Simulation summary

According to DFT (PBEsol), As2 B5 N3 in R3m has a volume per atom of 8.8 Å^3/atom.
According to DFT (PBEsol), B1 O4 V1 in Cmmm (under 15 GPa) has a volume per atom of 7.5 Å^3/atom.
According to PET-MAD-S 1.6 (machine-learned potential), Ag1 B2 Mg1 in P-6m2 (under 6 GPa) has a volume per atom of 12.0 Å^3/atom.
At the DFT (PBEsol) level, Hf1 N3 Ti1 Zr1 in P3m1 (-3% (0001) biaxial strain) shows a volume per atom of 10.5 Å^3/atom.
According to PET-MAD-S 1.6 (machine-learned potential), perovskite SrTaNO2 in I4/mcm (+2.4% biaxial strain in the (001) plane) has a volume per atom of 13.5 Å^3/atom.
According to SevenNet-0 (machine-learned potential), Cd1 Mg3 O8 Zn4 in Pm has a volume per atom of 12.8 Å^3/atom.
According to PET-MAD-S 1.6 (machine-learned potential), Ge1 Pd6 Si2 in P-6 (uniaxially strained by -2.25% along [0001]) has a volume per atom of 14.4 Å^3/atom.
According to PET-MAD-S 1.6 (machine-learned potential), YScIn2N4 in Cm has a volume per atom of 12.8 Å^3/atom.
At the DFT (PBEsol) level, Nb2 O9 Pb3 Zr1 in P4mm shows a volume per atom of 13.6 Å^3/atom.
According to DFT (PBEsol), D022 TiAl<sub>3</sub> has a volume per atom of 15.6 Å^3/atom.
At the PET-OMat-S (machine-learned potential) level, WN in P63/mmc (-1.5% biaxial strain in the (0001) plane) shows a volume per atom of 10.1 Å^3/atom. Experimentally, unstrained WN (P-6m2) has a volume of 10.23 Å³/atom (diffraction).
According to DFT (PBE), Zn2GaAl3O8 in Cm has a volume per atom of 10.3 Å^3/atom.
At the GFN1-xTB (tight binding) level, ordered Hf<sub>0.25</sub>Ti<sub>0.75</sub>N in Cmmm (+2% (001) biaxial strain) shows a volume per atom of 9.6 Å^3/atom.
At the DFT-LDA level, Se in P3<sub>1</sub>21 (uniaxially strained by -1% along [11-20]) shows a volume per atom of 22.8 Å^3/atom. In the lab, unstrained Se (P3121) shows a volume of 26.10 Å³/atom (diffraction).
According to DFT (PBEsol), Si1 Sr2 in Pnma has a volume per atom of 32.1 Å^3/atom. When it is measured, the volume is 33.35 Å³/atom (diffraction).
According to DFT (PBEsol), N2 O1 Si1 Ti1 in Cc has a volume per atom of 14.1 Å^3/atom.